Calculated properties

stannite HgCu2GeS4, biaxially strained by +2.25% in the (001) plane by SevenNet-0+D3(BJ) (machine-learned potential) (remark: without LO-TO splitting) → highest phonon wavenumber at q = 0 (without LO–TO splitting) 345 cm^-1
ordered Sn0.125Ge0.625Si0.25 (space group R3m), biaxially strained by +0.75% in the (0001) plane by GFN1-xTB (tight binding) → density of states N(E) averaged over approximately EF ± 0.2 eV 0.055 states/eV per atom, strain energy per atom 1.041 meV/atom, direction-averaged in-plane stress σip (positive for tension) 0.934 GPa
TiN, biaxially strained by +1.5% in the (001) plane by MEAM (force field) → strain energy per atom 8.928 meV/atom, direction-averaged in-plane stress σip (positive for tension) 9.665 GPa
Cd2Al (space group I4/mmm) by GGA-PBE → atomic volume 21.7 Å^3/atom
Ga8Cd3 (space group Immm) by PET-OMat-S (machine-learned potential) → formation energy from the elements 0.10 eV atom⁻¹
rhombohedral Sb (space group R-3m), -1% biaxial strain in the (0001) plane by GGA-PBE (remark: doubtful) → density of states N(E) averaged over approximately EF ± 0.2 eV 0.084 states/eV per atom
ordered Mg0.5Cd0.5Se0.25Te0.75 (space group Cm), uniaxial strain ε = +0.8% along [001] by GGA-PBEsol → strain energy per atom 0.196 meV/atom, uniaxial stress (+ tensile, − compressive) 0.287 GPa
BiLi2 (space group Fd-3m), lattice fixed to that of Au2Bi by TPSS → density of states N(E) averaged over approximately EF ± 0.2 eV 0.538 states/eV per atom
WVS2Se2 (space group P3m1), on the lattice of WMoS2Se2 by vdW-DF2 → Fermi-level density of states 0.214 states/eV per atom, degree of spin polarisation around EF -73.50 %, maximum atom-resolved spin moment 0.967 Bohr magnetons
ordered Zr0.5Hf0.5Si (space group Pm) by MACE-MPA-0 (machine-learned potential) → Voigt–Reuss–Hill shear modulus 103.5 GPa, VRH-averaged elastic modulus E 253.3 GPa, ν_VRH 0.224, longitudinal wave velocity of the polycrystalline aggregate 6.102 km s⁻¹, transverse wave speed cT in a polycrystalline solid 3.638 km s⁻¹, Debye temperature from elastic wave velocities 463.5 K
SnZnSb2 (space group I-42d), at 2 gigapascals by r²SCANh → calculated bandgap 0.81 eV [experiment: SnZnSb2 (I-42d) at ambient pressure: band gap = 0.4 eV]
SnC (space group P3m1) by GGA-PBEsol (remark: doubtful: it includes the strain energy of another functional's geometry) → formation energy from the elements 0.83 eV atom⁻¹
Cs4PF (space group Pmn2_1), biaxially strained by +1.5% in the (001) plane by DFT-LDA → density of states N(E) averaged over approximately EF ± 0.4 eV 0.352 states/eV per atom
ordered Sr0.5Ca0.5CuO2 (space group P4/mmm) by MACE-MPA-0 (machine-learned potential) → incompressibility 113 GPa
NaCl-type YSb by r2SCAN meta-GGA (remark: without LO-TO splitting) → highest phonon wavenumber at q = 0 (without LO–TO splitting) 159 cm^-1
Al2GaAs3 (space group P3m1), uniaxial strain ε = +1.6% along [1-100] by GGA-PBEsol → conduction-band effective mass 0.07 m0
SnGeSi2O8 (space group P1), +2.4% biaxial strain in the (001) plane, other dimensions held by GGA-PBEsol → strain energy per atom 0.827 meV/atom, direction-averaged in-plane stress σip (positive for tension) 0.672 GPa
HgPb3Se4 (space group Pm) by GGA-PBEsol → avg. NN distance at the Pb site (4 neighbors) 2.942 Å
Si2GeO6 (space group C222) by PBE0@PBE → calculated bandgap 7.38 eV
C2Si (space group P3m1), -2.4% biaxial strain in the (0001) plane by GGA-PBE → strain energy per atom 20.64 meV/atom, direction-averaged in-plane stress σip (positive for tension) -15.90 GPa
Pb4SSeTe2 (space group Pmm2), +0.8% biaxial strain in the (010) plane by mBJ+SOC (remark: doubtful) → conduction-band effective mass 0.09 m0
ordered Ba0.8Sr0.2VO3 (space group P1) by PBE+U → formation energy from the elements -2.89 eV atom⁻¹
wurtzite LiF (space group P6_3mc), biaxially strained by -1% in the (11-20) plane by CHGNet 0.3.0 (machine-learned potential) → strain energy per atom 0.268 meV/atom, direction-averaged in-plane stress σip (positive for tension) -0.416 GPa
Cr3Mo (space group Cmmm), uniaxial strain ε = +1% along [010] by GGA-PBE → density of states N(E) averaged over approximately EF ± 0.2 eV 0.774 states/eV per atom, average Fermi velocity 4.735 10⁵ m/s